With PBEsol, we obtain for MoFeAl in I4mm an elastic tensor component C13 of 178.9 GPa, an elastic tensor component C33 of 288.0 GPa, an elastic tensor component C44 of 160.2 GPa, a Poisson's ratio (Voigt–Reuss–Hill average) of 0.277, a polycrystalline longitudinal sound velocity of 6.924 km/s and a v_t (polycrystal) of 3.847 km/s.
With rev-vdW-DF2, we obtain for a 2D form of orthorhombic germanium selenide (2 layers) a VBM depth below vacuum of 4.71 eV. When GeSe (orthorhombic (GeS-type, Pnma)) is measured, the ionisation energy is 5.47 eV (photoemission).
Calculations on a 2D form of BAs (boron arsenide) in P-6m2, No. 187 (1 layer) with vdW-DF2 yield a VBM depth below vacuum of 5.07 eV.
Calculations on φ-AgIn2 (101) in I4/mcm, No. 140 (6.7 Å film) with PBE yield a mean nearest-neighbor separation of 2.888 Å, a slab thickness between the outermost nuclei of 5.325 Å and a shortest interatomic distance of 2.861 Å.
With SevenNet-l3i5+D3(BJ) (machine-learned potential), we obtain for InGaS3 in R3c, No. 161 a mean atomic volume of 20.3 Å3/atom.
With LDA, we obtain for the (11-20) surface of HfC in P63mc (9.5 Å film) a workfunction of 3.15 eV. In the lab, HfC (Fm-3m) shows a work function of 3.4 eV.
Calculations on the neutral point defect V(Be) in SiS2-type beryllium chloride (30-atom cell) with r²SCAN+D3(BJ) yield a calculated widest band gap in the vicinity of the Fermi level of 5.988 eV and a calculated energy gap between occupied and unoccupied states of 1.087 eV.
Calculations on ZrTiSi4 (001) in C2/m, No. 12 (14.4 Å film) with r²SCAN yield a surface energy per unit area of 1.54 J/m2.